DFT results

GaSnO3 in P-31m, #162, lattice parameters set to AlSnO3 values by HSE06 -> calculated lowest direct band-gap energy E_dir 3.629 eV
NaHgTe in C2/m, #12 by HSE06 (remark: doubtful: it relaxed to a cell whose proportions differ from the given one's by over 8%) -> average electron effective mass 0.27 m₀
Rh4Ni3PtGe4 in P-43m by PBEsol -> average volume per atom 14.6 Å³ per atom
Sr2IrInO6 in C2/m by optB88-vdW -> net magnetization 0.20 Bohr magnetons per atom
InSb in C2/m, #12 by r²SCAN -> lattice constant a 5.363 angstrom, lattice parameter b 4.067 angstrom, lattice parameter c 5.021 angstrom, density 7.224 g/cc, mean NN distance 3.231 angstrom, conventional unit cell angle β 96.70 deg [observed: InSb (F-43m): density 5.775 g/cm³ (298 K)]
Cs3O4F in I4/mmm, #139 by PBEsol -> density of states within about 0.2 eV of the Fermi energy 1.479 states/eV per atom
ZrGe in P63/mmc, #194, initially wurtzite by PBEsol (remark: doubtful) -> mean Fermi speed 4.471 10⁵ m/s
Li2ThBi2 in P-3m1, #164 by r2SCAN+rVV10 -> average electron effective mass 0.42 m₀
YB6 in Pm-3m, +2% uniaxial strain along [111] by AM05 -> density of states within about 0.2 eV of the Fermi energy 0.121 states/eV per atom
TiVCSi in P-3m1 by PET-OMAD-S (machine-learned potential) -> C44 171.0 GPa, Voigt-Reuss-Hill Poisson ratio ν_VRH 0.219, v_L (polycrystal) 8.443 km/s, shear sound speed (polycrystalline) 5.062 km/s, Debye temperature from elastic constants 732.5 K
In4N2AsSb in P-4m2, #115, +1.5% uniaxial deformation along [100] by GAM -> calculated bandgap energy 0.00 eV
PtO in P42/m, #84 by PBEsol -> average volume per atom 11.9 Å³ per atom [observed: PtO (P42/mmc): volume 12.34 Å³/atom (diffraction)]
Nb5V2 in I4/mmm, #139 by PET-OMat-S (machine-learned potential) -> ΔE_f 0.05 eV per atom
LuCoF5 in C2/c, #15 by r²SCAN -> maximum local spin moment 2.772 μB
CaScS2 in R-3m by PET-OMAD-S (machine-learned potential) -> compression modulus 83 GPa
Y4As3P in Pm-3m, #221 by PBEsol (remark: doubtful) -> average volume per atom 23.3 Å³ per atom
GeSc2S4 in Cmme, #67 by PET-OMAD-S (machine-learned potential) -> Debye temperature from elastic constants 439.1 K
Fe7Co in Pmmm, #47, lattice parameters set to Fe7Pt values by r²SCAN -> net magnetization 2.60 Bohr magnetons per atom
Ir3CuAl4 in P2/m, #10 by HSE06 (remark: doubtful: it includes the strain energy of another functional's geometry) -> ΔE_f -0.84 eV per atom
Ba8Sn3GeP8 in P1, #1, -2.4% biaxial (001) strain at constant perpendicular cell length by HSE06 -> calculated bandgap energy 0.78 eV
Sn2PtSe6 in C2/m, #12 by rev-vdW-DF2 (remark: doubtful: the gap is so narrow that the bands may be crossed or inverted) -> calculated lowest direct band-gap energy E_dir 0.603 eV
Ba2AgSbO6 in I4/m, #87 by HSE06 -> calculated lowest direct band-gap energy E_dir 2.245 eV
ZrPb in I41/amd, #141 by LDA -> average volume per atom 22.5 Å³ per atom
V2GaC in P63/mmc, #194 by HSEsol -> density of states within about 0.2 eV of the Fermi energy 0.406 states/eV per atom